DFT results

Q: What does DFT (PBEsol) give for Na3GaO3 (C2/m, No. 12)?
A: The cell volume per atom is 13.6 Å³ per atom.

Q: What does PET-OMat-S (machine-learned potential) give for CrFeB8 (C2/m, No. 12)?
A: The cell volume per atom is 7.4 Å³ per atom.

Q: What does DFT (PBEsol) give for LiNbO3 (lithium niobate) (P2_1/c, No. 14) (-1.5% [100] uniaxial strain)?
A: The cell volume per atom is 11.9 Å³ per atom.
In the lab, unstrained LiNbO3 (R3c) shows a volume of 10.62 Å³/atom (diffraction).

Q: What does DFT (PBE) give for SnPbGe2Si16 (Pm, No. 6) (+3% equibiaxial strain in (001))?
A: The cell volume per atom is 23.3 Å³ per atom.

Task: estimate the LAK result for TiNbCN (P4/mmm).
Answer: cell volume per atom 10.8 Å³ per atom

Task: estimate the DFT (PBE) result for YMn6Ga6 (Immm, No. 71).
Answer: cell volume per atom 14.8 Å³ per atom

Q: What does DFT (r2SCAN) give for CuPt-ordered Ga2PAs?
A: The cell volume per atom is 21.4 Å³ per atom.

Q: What does PBEsol+D3(BJ) give for zinc-blende aluminum arsenide?
A: The cell volume per atom is 22.4 Å³ per atom.
In experiments on it, the volume is 22.67 Å³/atom (diffraction).

Q: What does DFT (PBEsol) give for YGa2N3 (Cmcm, No. 63)?
A: The cell volume per atom is 11.5 Å³ per atom.

Q: What does DFT (PBE) give for SiO2 (silica) (P6_422, No. 181) (+1.2% [1-100] uniaxial strain)?
A: The cell volume per atom is 14.1 Å³ per atom.
Experiment gives unstrained SiO2 (P6222) a volume of 13.23 Å³/atom (diffraction).

Task: estimate the PET-MAD-S 1.6 (machine-learned potential) result for GeSi3O8 (C2) (+4.5% biaxial strain in the (001) plane).
Answer: cell volume per atom 15.8 Å³ per atom

Task: estimate the DFT (PBE) result for Hf2ZrCN2 (C2) (C2 order).
Answer: cell volume per atom 12.1 Å³ per atom

Q: What does DFT (PBEsol) give for cubic CoZrF6 (Fm-3m) (+2% biaxial strain in the (110) plane)?
A: The cell volume per atom is 16.5 Å³ per atom.
In the lab, unstrained CoZrF6 (Fm-3m) shows a volume of 15.93 Å³/atom (diffraction).

Q: What does DFT (PBEsol) give for TiSi2O6 (C2, No. 5) (-1% equibiaxial strain in (100))?
A: The cell volume per atom is 14.5 Å³ per atom.

Q: What does DFT (PBEsol) give for BaHfSb2 (I4/mmm, No. 139)?
A: The cell volume per atom is 30.7 Å³ per atom.

Task: estimate the PBE+D3(BJ) result for ZrPtS2Se2 (Pm, No. 6).
Answer: cell volume per atom 20.9 Å³ per atom

Task: estimate the PET-OMAD-S (machine-learned potential) result for CaGa4 (I4/mmm).
Answer: cell volume per atom 19.6 Å³ per atom

Task: estimate the rVV10 result for H2NiO2 (C2/m, No. 12).
Answer: cell volume per atom 7.9 Å³ per atom
When H2NiO2 (P-3m1) is measured, the volume is 7.80 Å³/atom (293 K, diffraction).

Q: What does DFT (PBEsol) give for C14 HfAl2 (P63/mmc) (+0.8% biaxial strain in the (0001) plane)?
A: The cell volume per atom is 17.1 Å³ per atom.

Q: What does DFT (PBE) give for Cs2Pb2Cl3I3 (Pmm2, No. 25)?
A: The cell volume per atom is 45.2 Å³ per atom.

Q: What does PET-OMat-S (machine-learned potential) give for MnN2O6 (Pa-3)?
A: The cell volume per atom is 13.3 Å³ per atom.
When it is measured, the volume is 11.85 Å³/atom (diffraction).

Task: estimate the PET-OMAD-S (machine-learned potential) result for Mo4O5 (I4/m) (remark: doubtful: the cell's symmetry or starting geometry may have kept it from a lower structure).
Answer: cell volume per atom 10.7 Å³ per atom

Task: estimate the DFT (PBE) result for InGaSb2 (P3m1, No. 156) (+2% equibiaxial strain in (0001)).
Answer: cell volume per atom 34.3 Å³ per atom

Task: estimate the MACE-MPA-0 (machine-learned potential) result for GeS (germanium monosulfide) (R3m, No. 160) (+2% [0001] uniaxial strain).
Answer: cell volume per atom 21.2 Å³ per atom
As measured, unstrained GeS (Pnma) has a volume of 20.48 Å³/atom (diffraction).